Within DFT-LDA, AgSn₂Te₃ in No. 71 is found to have an atomic volume of 28 Å^3/atom.
Within Stillinger-Weber (force field), Zn₃SeTeS in No. 9 is found to have an atomic volume of 24 Å^3/atom.
Within PET-OMat-S (machine-learned potential), Ca₂RhPt₃ in No. 166 is found to have an atomic volume of 19 Å^3/atom.
Within PBEsol+D3, Na₂AuH₅ in No. 107 is found to have an atomic volume of 12 Å^3/atom.
Within SevenNet-0 (machine-learned potential), CuCd₂InSe₄ in No. 8 ((010) biaxial strain, ε = +2%) is found to have an atomic volume of 28 Å^3/atom.
Within r2SCAN meta-GGA, ZrAgZn in P-6m2 is found to have an atomic volume of 18 Å^3/atom.
PdMn3B2 in Fmm2 was studied in MACE-MPA-0 (machine-learned potential), where its atomic volume equals 10 Å^3/atom.
CsMgSbBr₆ in No. 149 (external pressure of 1.5 GPa) was studied in r2SCAN meta-GGA, where its atomic volume equals 36 Å^3/atom.
Within r2SCAN meta-GGA, KInGe₂O₆ in No. 15 is found to have an atomic volume of 13 Å^3/atom.
SiO₂ in No. 14 ((001) biaxial strain, ε = -2.4%) was studied in non-SCC DFTB (tight binding), where its atomic volume equals 13 Å^3/atom. In the lab, unstrained SiO2 (P3121) shows a volume of 12.62 Å³/atom (diffraction).
Si2CSn in Fmm2 was studied in PET-MAD-S 1.6 (machine-learned potential), where its atomic volume equals 19 Å^3/atom.
Within GGA-PBEsol, Zr₄B₂SbS in No. 187 is found to have an atomic volume of 17 Å^3/atom.
W2AuPd3 in Pmm2 (+1.6% uniaxial strain along [001]) was studied in r2SCAN meta-GGA, where its atomic volume equals 15 Å^3/atom.
Within PET-OMat-S (machine-learned potential), Y₂GeS in No. 166 is found to have an atomic volume of 24 Å^3/atom.
Within PET-OMat-S (machine-learned potential), HfNb₂Si₆ in No. 21 is found to have an atomic volume of 15 Å^3/atom.
Within MACE-MPA-0 (machine-learned potential), Ca₉Te₂Se in No. 12 is found to have an atomic volume of 39 Å^3/atom.